[r2SCAN+D3(BJ)+SOC] Sr2IrAuIn4 (Amm2), neutral Au-on-Ir antisite, 32-atom cell: DOS within ~0.4 eV of E_F = 0.431 states/eV per atom
[r2SCAN+D3(BJ)-ATM] VWTa₂S₈ (Pmm2): DOS within ~0.4 eV of E_F = 0.292 states/eV per atom, largest single-site spin moment (m_max) = 1.303 Bohr magnetons
[DFT-HSE06] SnAu₅ (R32), point defect Rh_Sn, 1 in every 4 substituted: DOS within ~0.4 eV of E_F = 0.303 states/eV per atom
[r2SCAN+SOC] GaTa₅Si₂ (Fmmm): DOS within ~0.4 eV of E_F = 0.231 states/eV per atom
[MS0] MoNbS₂Se₂ (Imm2): DOS within ~0.4 eV of E_F = 0.355 states/eV per atom
[TPSS] Hf2Zr2CoRuSi4 (Cm): DOS within ~0.4 eV of E_F = 0.564 states/eV per atom
[r2SCAN-L] Pt5SnP (P4/mmm): DOS within ~0.4 eV of E_F = 0.372 states/eV per atom
[SCAN] kotulskite (PdTe), point defect Bi_Pd, Bi doping level: 4.17% (remark: doubtful): DOS within ~0.4 eV of E_F = 0.468 states/eV per atom
[optB88-vdW] Sn₃TaSSe₇ (P3m1), point defect Nb_Ta, 1 in every 4 substituted: DOS within ~0.4 eV of E_F = 0.214 states/eV per atom
[DFT-HSE06] Sn₂Cu₃Ni₆Sb (P3̄m1): DOS within ~0.4 eV of E_F = 0.360 states/eV per atom
[DFT-r2SCAN] AlGaIn₄Sb₆ (C2), point defect Tl_In (site 1 of 4), 1 in every 12 substituted (remark: doubtful: the cells may differ in a second way, such as a distortion that only some of them made, so their differences needn't come from the stated change): DOS within ~0.4 eV of E_F = 0.379 states/eV per atom
[DFT-r2SCAN] La5Pb3S (P63/mcm), Ga substituting for Pb, 1 in 12: DOS within ~0.4 eV of E_F = 0.631 states/eV per atom
[GAM] BiGaSn₆ (P4/mmm): DOS within ~0.4 eV of E_F = 0.557 states/eV per atom
[r2SCAN+rVV10] AlFe₅Ti₄ (P4/mmm), neutral point defect V_Ti (14-fold site), 40-atom simulation cell: DOS within ~0.4 eV of E_F = 0.430 states/eV per atom, electron spin polarization in an energy window around E_F = -31.90 %, cell spin magnetic moment = 6.42 Bohr magnetons, largest single-site spin moment (m_max) = 2.202 Bohr magnetons
[DFT (LDA)] RhSrBaGe (R3m), neutral point defect Nᵢ, 28-atom simulation cell: DOS within ~0.4 eV of E_F = 0.910 states/eV per atom
[GAM] MoZr₂HfN₄ (P3m1), point defect P_N (next to 3 Hf and 3 Mo), 1 in every 16 substituted: DOS within ~0.4 eV of E_F = 0.414 states/eV per atom
[DFT-PBEsol] Ga₃BaSi (I4mm): DOS within ~0.4 eV of E_F = 0.267 states/eV per atom
[DFT-PBEsol] RhIr₃V₁₂ (Fm3̄): DOS within ~0.4 eV of E_F = 0.844 states/eV per atom, alloy formation enthalpy from the Pm3̄n parent compounds V₃Ir and V₃Rh = 0.130 meV per atom
[BEEF-vdW] BaHfAs2 (P63/mmc), neutral Hf interstitial, 32-atom cell: DOS within ~0.4 eV of E_F = 0.301 states/eV per atom
[DFT-r2SCAN] Ga₄NP₂As (P3m1), neutral point defect Gaᵢ, 32-atom simulation cell: DOS within ~0.4 eV of E_F = 0.095 states/eV per atom
[AM05] Mg2PdAu4Zn (P4/mmm), neutral Pd-on-Au antisite, 32-atom cell: DOS within ~0.4 eV of E_F = 0.306 states/eV per atom
[DFT-PBEsol] rhombohedral BiBaO₃ (R3̄), point defect Mg_Bi (site 1 of 2), Mg doping level: 12.5%: DOS within ~0.4 eV of E_F = 0.089 states/eV per atom
[SG4] SnMo₃S₆Se₂ (P3m1), neutral point defect V_Mo (site 3 of 3), 36-atom simulation cell: DOS within ~0.4 eV of E_F = 0.261 states/eV per atom
[BLYP] Ga₂Al₂La₃ (Immm): DOS within ~0.4 eV of E_F = 0.973 states/eV per atom
[r2SCAN+rVV10] MnMoV₂ (P4/mmm), point defect Fe_Mn, 1 in every 8 substituted: DOS within ~0.4 eV of E_F = 0.568 states/eV per atom
[DFT-PBEsol] Co₅Fe₃ (P3m1), point defect Au_Co (site 1 of 5), Au doping level: 20%: DOS within ~0.4 eV of E_F = 1.289 states/eV per atom, electron spin polarization in an energy window around E_F = -42.58 %, largest single-site spin moment (m_max) = 2.631 Bohr magnetons
[DFT-PBEsol] RuTa₁₅ (Pm3̄m), neutral point defect V_Ta (site 1 of 4), 32-atom simulation cell: DOS within ~0.4 eV of E_F = 1.111 states/eV per atom
[DFT-PBEsol] V₂MgO₄ (I4₁/amd): DOS within ~0.4 eV of E_F = 0.647 states/eV per atom, largest single-site spin moment (m_max) = 1.361 Bohr magnetons; vs observed: ordered moment = 0.7 μB (for V, neutron diffraction)
[HSEsol] PdBe₁₂ (I4/mmm): DOS within ~0.4 eV of E_F = 0.127 states/eV per atom
[DFT-HSE06] Mo₄VGe₃ (C2/c), neutral point defect v_Mo, 32-atom simulation cell: DOS within ~0.4 eV of E_F = 0.464 states/eV per atom
[DFT-HSE06] D024 TiPt3 (P63/mmc), Sn substituting for Ti (site 2 of 2), 1 in 8 (remark: doubtful: the average over energy may be far from the value at the Fermi level itself, and can even change the other way): DOS within ~0.4 eV of E_F = 0.239 states/eV per atom
[SG4] Pb₃CuHf₅ (P6₃/mcm): DOS within ~0.4 eV of E_F = 0.728 states/eV per atom